Simulation summary

Experiment gives RuGa2 (Fddd) a = 8.19, c = 8.712 Å (orthorhombic TiSi2 type, ceramic, powder XRD, on the paper's own axes).
Q: What does r2SCAN meta-GGA give for orthorhombic RuGa2 [Fddd]?
A: The unit cell dimension a is 4.726 Å, the b is 8.186 Å and the c is 8.682 Å.

Task: estimate the r2SCAN meta-GGA result for Bi replacing Nb (Bi_Nb) in trigonal NbSi4C5 [P3m1] (1 out of 7).
Answer: unit cell dimension a 3.126 Å, c 13.25 Å, average distance from the dopant site to its 4 nearest neighbors 2.303 Å and relative variation of the volume per atom 0.843 %

Task: estimate the r2SCAN meta-GGA result for monoclinic Ga5AlAs2Sb4 [Pm].
Answer: unit cell dimension a 7.329 Å, b 4.239 Å and c 10.36 Å

Q: What does r2SCAN meta-GGA give for Au replacing Cu (Au_Cu) in rhombohedral CuF3 (copper trifluoride) [R-3c] (1 out of 8)?
A: The unit cell dimension a is 4.994 Å, the c is 13.24 Å, the average distance from the dopant site to its 6 nearest neighbors is 1.933 Å and the relative variation of the volume per atom is 1.066 %.